formula  space group  system  experimental value  theory  remark  ionization energy [eV]
BiSbTe3  R3m  two-dimensional (2D) nanosheet, 1 monolayer  -  PBE+D3(BJ)  -  5.05
beta-Si3N4  -  (0001) facet, 4.4 Å thick film  -  PBE+D3(BJ)  -  5.85
AlN  F-43m  (110) surface, 7.7 Å film  AlN (P63mc): ionisation energy 9.5 eV (air-exposed epitaxial film, unchanged after sputter and anneal, synchrotron ARUPS)  r2SCAN  -  5.63
AsSbCl3I3  P3  sheet, 2 layers  -  HSE06  doubtful  7.43
GaN  -  (10-10) facet, 5.5 Å thick film  GaN (P63mc): ionisation energy 7.5 eV (p-type; sum of electron affinity and band gap)  PBE0@PBE  -  6.96
SnSi2Ge3  Cm  (010) surface, 6.1 Å film, hydrogen-capped  -  HSE06  -  5.09
β-Sn3N4  P6_3/m  (0001) facet, 6.9 Å thick film  Sn3N4 (Fd-3m): ionisation energy 5.9 eV (film)  LDA  -  5.52
ordered W0.5Mo0.5O3  Pmn2_1  two-dimensional (2D) nanosheet, 1 monolayer  -  PBE  doubtful  8.67
rocksalt BaO  Fm-3m  (001) facet, 8.4 Å thick film  BaO (Fm-3m): ionisation energy 5 eV (photoemission threshold)  r²SCAN+D3(BJ)  -  3.19
rutile SnO2  -  (110) facet, 6.8 Å thick film  SnO2 (rutile, P42/mnm): ionisation energy 8.5 eV  r2SCAN  -  8.10
ZrHf3S4Se4  P3m1  two-dimensional (2D) nanosheet, 1 monolayer  -  PBE0@PBE  -  6.55
TiCs2BrICl4  I4mm  (100) facet, 3.7 Å thick film  -  PBE  -  6.14
Janus SnSSe  -  two-dimensional (2D) nanosheet, 3-layer-thick film  -  PBE+D3(BJ)  doubtful  5.67
ordered Zr0.5Hf0.5O2  I-4m2  (100) facet, 4.0 Å thick film  -  HSE06@PBE  -  8.56
ordered Cd0.75Hg0.25Te  Cm  (010) facet, 9.2 Å thick film  -  LDA  -  5.44
alpha-PbO  P4/nmm  sheet, 1 layer  -  LDA  -  4.90
o-HfO2  Pca2_1  (100) facet, 10.4 Å thick film  -  vdW-DF-cx  -  7.09
Bi2O2S  I4/mmm  (100) facet, 3.8 Å thick film  -  PBEsol  -  5.02
GaAlIn3As5  Cm  (010) facet, 8.4 Å thick film  -  PBE0@PBE  -  5.71
ordered PbSe0.6Te0.4  C2/m  (100) facet, 6.5 Å thick film  -  PBE  -  4.55
Sc2PCl2I  -  Br dopant on an I site (BrI) in a sheet, 1 out of 4  -  PBEsol  -  4.65
In6PN5  P31m  (10-10) surface, 10.9 Å film  -  r2SCAN  -  5.07
CaBr2  -  thin (001)-oriented layer, ~11 Å thick  -  PBE  -  6.38
rutile TiO2  P42/mnm  (100) surface, 9.2 Å film  TiO2 (P42/mnm): ionisation energy 8.2 eV ((110) face)  rSCAN  -  8.15